DFT results

InGa3SeS3 in P3m1, -1% uniaxial strain along [0001] by PBE+D3(BJ) → cell length a 3.707 Å, unit-cell parameter c 15.63 Å, crystallographic density Dx 4.456 g/cc, average nearest-neighbor distance ⟨dNN⟩ 2.425 Å, shortest In–X distance (X in the first shell) 2.496 Å, longest center-to-vertex distance in the In coordination polyhedron 2.614 Å
ordered Sn0.25Si0.75O2 in #42, at a pressure of 1 GPa by DFT-PBE → cell length a 5.465 Å, length of lattice vector b 13.07 Å, unit-cell parameter c 13.65 Å, crystallographic density Dx 2.255 g/cc, average nearest-neighbor distance ⟨dNN⟩ 1.646 Å, shortest O–X distance (X in the first shell) 1.608 Å
In4PAsSb2 in #5 by DFT (LDA) → cell length a 8.781 Å, length of lattice vector b 12.31 Å, unit-cell parameter c 6.211 Å, crystallographic density Dx 5.657 g/cc, average nearest-neighbor distance ⟨dNN⟩ 2.616 Å
Sr2HfSnO6 in P4/mmm, at 6 GPa by DFT-PBEsol → cell length a 5.697 Å, unit-cell parameter c 4.053 Å, crystallographic density Dx 7.176 g/cc, average nearest-neighbor distance ⟨dNN⟩ 2.181 Å, avg. NN distance at the Sn site (6 neighbors) 2.014 Å
SrZn2Ge2 in #139, -1% biaxial strain parallel to (001) by DFT (r2SCAN) → cell length a 4.342 Å, unit-cell parameter c 10.63 Å, crystallographic density Dx 6.024 g/cc, average nearest-neighbor distance ⟨dNN⟩ 2.714 Å, shortest Sr–X distance (X in the first shell) 3.324 Å, longest center-to-vertex distance in the Sr coordination polyhedron 3.432 Å; vs measured: unstrained SrZn2Ge2 (I4/mmm): a = 4.37, c = 10.61 Å
In4PAs2Sb in #156, P3m1 site ordering, fraction of unlike pairs = 20% by DFT (r2SCAN) → cell length a 4.351 Å, unit-cell parameter c 14.35 Å, crystallographic density Dx 5.378 g/cc, average nearest-neighbor distance ⟨dNN⟩ 2.642 Å
AuAg3 in Cmmm by DFT (LDA) → cell length a 5.684 Å, length of lattice vector b 8.025 Å, unit-cell parameter c 2.843 Å, crystallographic density Dx 13.33 g/cc, average nearest-neighbor distance ⟨dNN⟩ 2.840 Å
CoMnCTe in #31 by DFT-PBEsol → cell length a 2.946 Å, length of lattice vector b 6.798 Å, unit-cell parameter c 5.428 Å, crystallographic density Dx 7.744 g/cc, average nearest-neighbor distance ⟨dNN⟩ 2.072 Å
ordered ZnSe0.5Te0.5 in #156 by DFT-PBEsol → cell length a 4.127 Å, unit-cell parameter c 6.784 Å, crystallographic density Dx 5.599 g/cc, average nearest-neighbor distance ⟨dNN⟩ 2.487 Å, shortest Zn–X distance (X in the first shell) 2.439 Å, longest center-to-vertex distance in the Zn coordination polyhedron 2.624 Å
Cs6ZnSnS6 in #8, +2.4% biaxial strain parallel to (100) by DFT-PBEsol → cell length a 9.000 Å, length of lattice vector b 14.01 Å, unit-cell parameter c 8.372 Å, crystallographic density Dx 3.820 g/cc, average nearest-neighbor distance ⟨dNN⟩ 2.786 Å, shortest Sn–X distance (X in the first shell) 2.394 Å
L10 PtZn in #123, at a pressure of 3 GPa by DFT-PBE → cell length a 2.862 Å, unit-cell parameter c 3.512 Å, crystallographic density Dx 15.04 g/cc, average nearest-neighbor distance ⟨dNN⟩ 2.679 Å, shortest Zn–X distance (X in the first shell) 2.679 Å, longest center-to-vertex distance in the Zn coordination polyhedron 2.862 Å; vs measured: PtZn (P4/mmm) at ambient pressure: a = 2.864, c = 3.51 Å (diffraction)
GeSiCSn in #160, +1% strain applied along the [0001] axis by DFT-PBEsol → cell length a 3.719 Å, unit-cell parameter c 18.54 Å, crystallographic density Dx 5.190 g/cc, average nearest-neighbor distance ⟨dNN⟩ 2.098 Å, shortest Si–X distance (X in the first shell) 1.896 Å, longest center-to-vertex distance in the Si coordination polyhedron 1.896 Å
Si5C7 in #8, -0.5% biaxial strain parallel to (010) by DFT (r2SCAN) → cell length a 12.63 Å, length of lattice vector b 2.771 Å, unit-cell parameter c 7.248 Å, crystallographic density Dx 2.987 g/cc, average nearest-neighbor distance ⟨dNN⟩ 1.704 Å, shortest Si–X distance (X in the first shell) 1.784 Å
Fe4RhCo3 in #123 by DFT-PBEsol → cell length a 4.014 Å, unit-cell parameter c 5.728 Å, crystallographic density Dx 9.053 g/cc, average nearest-neighbor distance ⟨dNN⟩ 2.449 Å, shortest Co–X distance (X in the first shell) 2.431 Å, longest center-to-vertex distance in the Co coordination polyhedron 2.501 Å
ReB2 in P63/mmc, at 8 GPa by DFT-PBEsol → cell length a 2.936 Å, unit-cell parameter c 13.86 Å, crystallographic density Dx 13.34 g/cc, average nearest-neighbor distance ⟨dNN⟩ 1.884 Å, avg. NN distance at the Re site (10 neighbors) 2.310 Å; vs measured: ReB2 (hexagonal, P63/mmc) at ambient pressure: density = 12.68 g/cm³ (theoretical density from lattice)
Mg3B2O6 in Pnnm, -1.5% biaxial strain in the (010) plane by DFT-PBEsol → cell length a 4.435 Å, length of lattice vector b 5.428 Å, unit-cell parameter c 8.299 Å, crystallographic density Dx 3.167 g/cc, average nearest-neighbor distance ⟨dNN⟩ 1.564 Å, shortest Mg–X distance (X in the first shell) 2.022 Å; vs measured: Mg3B2O6 (Pnnm): a = 4.497, b = 5.398, c = 8.416 Å (diffraction, on the paper's own axes); unstrained Mg3B2O6 (kotoite, Pnnm): density = 3.09 g/cm³ (calculated from cell, X-ray)
rock-salt PbTe in Fm-3m, at 0.5 GPa by DFT-PBEsol → cell length a 6.419 Å, crystallographic density Dx 8.408 g/cc, average nearest-neighbor distance ⟨dNN⟩ 3.210 Å, shortest Pb–X distance (X in the first shell) 3.210 Å, longest center-to-vertex distance in the Pb coordination polyhedron 3.210 Å, volumetric strain -1.100 %; vs measured: PbTe (NaCl type (B1), Fm-3m) at ambient pressure: a = 6.44 Å; PbTe (altaite, Fm-3m) at ambient pressure: density = 8.16 g/cm³ (293 K)
PbGe3Se4 in #8, +2% biaxial strain parallel to (010) by DFT-PBEsol → cell length a 11.74 Å, length of lattice vector b 7.965 Å, unit-cell parameter c 4.157 Å, crystallographic density Dx 6.334 g/cc, average nearest-neighbor distance ⟨dNN⟩ 2.691 Å, shortest Se–X distance (X in the first shell) 2.628 Å
LaPd2Ga3 in P6/mmm by DFT (r2SCAN) → cell length a 5.431 Å, unit-cell parameter c 4.305 Å, crystallographic density Dx 8.469 g/cc, average nearest-neighbor distance ⟨dNN⟩ 2.742 Å, shortest Pd–X distance (X in the first shell) 2.663 Å, longest center-to-vertex distance in the Pd coordination polyhedron 2.663 Å; vs measured: a = 5.444, c = 4.276 Å (diffraction)
ZnIn2Te4 in #82, +1% biaxial strain parallel to (001) by DFT (LDA) → cell length a 6.100 Å, unit-cell parameter c 12.05 Å, crystallographic density Dx 5.967 g/cc, average nearest-neighbor distance ⟨dNN⟩ 2.675 Å, shortest Zn–X distance (X in the first shell) 2.629 Å, longest center-to-vertex distance in the Zn coordination polyhedron 2.629 Å; vs measured: unstrained ZnIn2Te4 (defect chalcopyrite, I-4): a = 6.122, c = 12.24 Å (298 K), density = 5.83 g/cm³
Fe2S3 in #167, +3% strain applied along the [0001] axis by DFT-PBEsol → cell length a 5.721 Å, unit-cell parameter c 14.12 Å, crystallographic density Dx 5.173 g/cc, average nearest-neighbor distance ⟨dNN⟩ 2.219 Å, shortest S–X distance (X in the first shell) 2.219 Å, longest center-to-vertex distance in the S coordination polyhedron 2.239 Å; vs measured: unstrained Fe2S3 (phase not stated): density = 4.3 g/cm³ (293 K)
WMoO6 in P21/m by rev-vdW-DF2 → cell length a 3.840 Å, length of lattice vector b 3.738 Å, unit-cell parameter c 14.20 Å, crystallographic density Dx 6.120 g/cc, average nearest-neighbor distance ⟨dNN⟩ 1.788 Å, angle β between the conventional lattice vectors a and c 90.30 degrees
BaPbTi2O6 in #123, at a pressure of 10 GPa by DFT-PBEsol → cell length a 3.885 Å, unit-cell parameter c 7.760 Å, crystallographic density Dx 7.603 g/cc, average nearest-neighbor distance ⟨dNN⟩ 2.097 Å, shortest Ti–X distance (X in the first shell) 1.919 Å, longest center-to-vertex distance in the Ti coordination polyhedron 1.961 Å
Zn2SnO4 in Pbam, +0.5% biaxial strain in the (001) plane by DFT (r2SCAN) → cell length a 5.224 Å, length of lattice vector b 9.639 Å, unit-cell parameter c 3.245 Å, crystallographic density Dx 6.370 g/cc, average nearest-neighbor distance ⟨dNN⟩ 1.960 Å, shortest O–X distance (X in the first shell) 1.935 Å; vs measured: unstrained Zn2SnO4 (spinel, Fd-3m): density = 6.393 g/cm³ (X-ray density)
tetragonal BaNi2As2, +0.75% biaxial strain parallel to (001) by DFT-PBEsol → cell length a 4.117 Å, unit-cell parameter c 11.52 Å, crystallographic density Dx 6.882 g/cc, average nearest-neighbor distance ⟨dNN⟩ 2.552 Å, shortest Ba–X distance (X in the first shell) 3.407 Å, longest center-to-vertex distance in the Ba coordination polyhedron 3.540 Å; vs measured: unstrained BaNi2As2 (I4/mmm): a = 4.144, c = 11.633 Å (powder XRD)
Sr3CdF8 in #221 by DFT-PBE → cell length a 5.766 Å, crystallographic density Dx 4.567 g/cc, average nearest-neighbor distance ⟨dNN⟩ 2.458 Å
Ge2SbAsTe5 in #156 by rev-vdW-DF2 → cell length a 4.212 Å, unit-cell parameter c 16.89 Å, crystallographic density Dx 6.269 g/cc, average nearest-neighbor distance ⟨dNN⟩ 2.957 Å
W2Mo in #164, -1.5% biaxial strain parallel to (0001) by DFT-PBEsol → cell length a 4.386 Å, unit-cell parameter c 2.765 Å, crystallographic density Dx 16.71 g/cc, average nearest-neighbor distance ⟨dNN⟩ 2.693 Å, shortest W–X distance (X in the first shell) 2.693 Å, longest center-to-vertex distance in the W coordination polyhedron 2.765 Å
ordered Ge0.5Si0.5O2 in #5, +1.5% strain applied along the [001] axis by DFT (r2SCAN) → cell length a 12.56 Å, length of lattice vector b 5.054 Å, unit-cell parameter c 8.643 Å, crystallographic density Dx 2.731 g/cc, average nearest-neighbor distance ⟨dNN⟩ 1.656 Å, shortest Si–X distance (X in the first shell) 1.612 Å
InGaAl4N6 in #8 by DFT-PBE → cell length a 11.83 Å, length of lattice vector b 3.206 Å, unit-cell parameter c 7.613 Å, crystallographic density Dx 4.476 g/cc, average nearest-neighbor distance ⟨dNN⟩ 1.923 Å, angle β between the conventional lattice vectors a and c 104.7 degrees
SrZrC2I2 in #8 by PBE+D3(BJ) → cell length a 7.242 Å, length of lattice vector b 3.857 Å, unit-cell parameter c 10.42 Å, crystallographic density Dx 5.218 g/cc, average nearest-neighbor distance ⟨dNN⟩ 2.274 Å, angle β between the conventional lattice vectors a and c 93.29 degrees
orthorhombic Cu2GeSe3, +0.5% biaxial strain parallel to (001) by DFT (r2SCAN) → cell length a 4.006 Å, length of lattice vector b 11.79 Å, unit-cell parameter c 5.505 Å, crystallographic density Dx 5.579 g/cc, average nearest-neighbor distance ⟨dNN⟩ 2.389 Å, shortest Se–X distance (X in the first shell) 2.378 Å; vs measured: Cu2GeSe3 (Imm2): a = 5.589, c = 5.485 Å (298 K, on the paper's own axes); unstrained Cu2GeSe3 (Imm2): density = 5.57 g/cm³